{"compound": "wurtzite InP", "space_group": "#186", "method": "SevenNet-l3i5 (machine-learned potential)", "average volume per atom [Å³/atom]": 26, "experiment": "InP (F-43m): volume 25.41 Å³/atom (diffraction)"}
{"compound": "zinc-blende GaN", "space_group": "#216", "method": "LDA", "average volume per atom [Å³/atom]": 11, "experiment": "GaN (P63mc): volume 11.52 Å³/atom (diffraction)"}
{"compound": "CdSiN2", "space_group": "#160", "method": "MACE-MPA-0 (machine-learned potential)", "average volume per atom [Å³/atom]": 13}
{"compound": "Na2BiSbO6", "space_group": "#146", "system": "under biaxial strain of +0.5% in the (0001) plane", "method": "PET-OMat-S (machine-learned potential)", "average volume per atom [Å³/atom]": 14}
{"compound": "MoSiC2", "space_group": "#115", "method": "PET-MAD-S 1.6 (machine-learned potential)", "average volume per atom [Å³/atom]": 12}
{"compound": "MoSSe", "space_group": "P-6m2", "system": "-1.5% biaxial strain in the (0001) plane", "method": "LDA", "average volume per atom [Å³/atom]": 18}
{"compound": "RuNi3Ge4", "space_group": "#6", "system": "+3.6% uniaxial deformation along [001]", "method": "SevenNet-0 (machine-learned potential)", "remark": "doubtful: it relaxed to a cell whose proportions differ from the given one's by over 8%", "average volume per atom [Å³/atom]": 14}
{"compound": "cubic SrHfO3", "space_group": "Pm-3m", "method": "r2SCAN", "average volume per atom [Å³/atom]": 14}
{"compound": "ZrSi5N8", "space_group": "#6", "system": "under biaxial strain of -2.4% in the (100) plane", "method": "GFN1-xTB (tight binding)", "average volume per atom [Å³/atom]": 12}
{"compound": "Sr2NiMoO6", "space_group": "Fm-3m", "method": "PET-OMat-S (machine-learned potential)", "average volume per atom [Å³/atom]": 13, "experiment": "Sr2NiMoO6 (I4/m): volume 12.16 Å³/atom (diffraction)"}
{"compound": "Pb5SSe2Te2", "space_group": "#160", "system": "under biaxial strain of +1.2% in the (0001) plane", "method": "PET-OMat-S (machine-learned potential)", "average volume per atom [Å³/atom]": 32}
{"compound": "BaSr2O3", "space_group": "P-3m1", "system": "-1% uniaxial strain along [0001]", "method": "PBEsol", "average volume per atom [Å³/atom]": 18}
{"compound": "WC-type NbN", "method": "WC", "average volume per atom [Å³/atom]": 11, "experiment": "volume 10.44 Å³/atom (diffraction)"}
{"compound": "ZrVMnOs", "space_group": "#216", "method": "PBE+rVV10L", "average volume per atom [Å³/atom]": 15}
{"compound": "L10 MnPd", "space_group": "P4/mmm", "method": "PBEsol", "remark": "not the ground state", "average volume per atom [Å³/atom]": 14, "experiment": "volume 14.84 Å³/atom (diffraction)"}
{"compound": "B3SbP4", "space_group": "P-4m2", "method": "MACE-MPA-0 (machine-learned potential)", "average volume per atom [Å³/atom]": 15}
{"compound": "KLaCd2O4", "space_group": "#123", "method": "PBEsol", "average volume per atom [Å³/atom]": 16}
{"compound": "ZnFe2S4", "space_group": "#227", "method": "MACE-MPA-0 (machine-learned potential)", "average volume per atom [Å³/atom]": 16}
{"compound": "Pd", "space_group": "Fm-3m", "method": "r2SCAN", "average volume per atom [Å³/atom]": 15, "experiment": "volume 14.71 Å³/atom (diffraction)"}
{"compound": "CoTi2", "space_group": "#225", "method": "PBE", "average volume per atom [Å³/atom]": 16, "experiment": "CoTi2 (Fd-3m): volume 12.70 Å³/atom (diffraction)"}
{"compound": "TiSiO4", "space_group": "#65", "method": "PET-MAD-S 1.6 (machine-learned potential)", "average volume per atom [Å³/atom]": 9}
{"compound": "ZnSnSeTe", "space_group": "P-6m2", "method": "rev-vdW-DF2", "average volume per atom [Å³/atom]": 35}
{"compound": "Ti", "space_group": "P6/mmm", "system": "at 3 GPa", "method": "PBE", "average volume per atom [Å³/atom]": 17, "experiment": "Ti (P63/mmc) at ambient pressure: volume 17.66 Å³/atom (diffraction)"}
{"compound": "β-SrSi2", "method": "PET-OMat-S (machine-learned potential)", "average volume per atom [Å³/atom]": 23, "experiment": "volume 22.63 Å³/atom (diffraction)"}
{"compound": "Sn2GeSiO8", "space_group": "#35", "method": "r2SCAN", "average volume per atom [Å³/atom]": 10}
{"compound": "Sr2BiTaO6", "space_group": "Pmm2", "system": "at 4 GPa", "method": "LDA", "average volume per atom [Å³/atom]": 15}
{"compound": "Ga4NPSb2", "space_group": "#160", "method": "PBE", "average volume per atom [Å³/atom]": 23}
{"compound": "LiSbS2", "space_group": "#156", "method": "WC", "average volume per atom [Å³/atom]": 25}
{"compound": "Li2BiNbO6", "space_group": "#146", "method": "PET-OMat-S (machine-learned potential)", "average volume per atom [Å³/atom]": 12}
{"compound": "Cu3PS4", "space_group": "#6", "system": "under biaxial strain of +1.6% in the (001) plane", "method": "PBEsol", "average volume per atom [Å³/atom]": 17, "experiment": "unstrained Cu3PS4 (Pmn21): volume 17.52 Å³/atom (diffraction)"}
{"compound": "Ga3SbBi2", "space_group": "#156", "method": "PBE", "average volume per atom [Å³/atom]": 33}
{"compound": "Sc3InB2N6", "space_group": "#5", "method": "PBEsol", "average volume per atom [Å³/atom]": 12}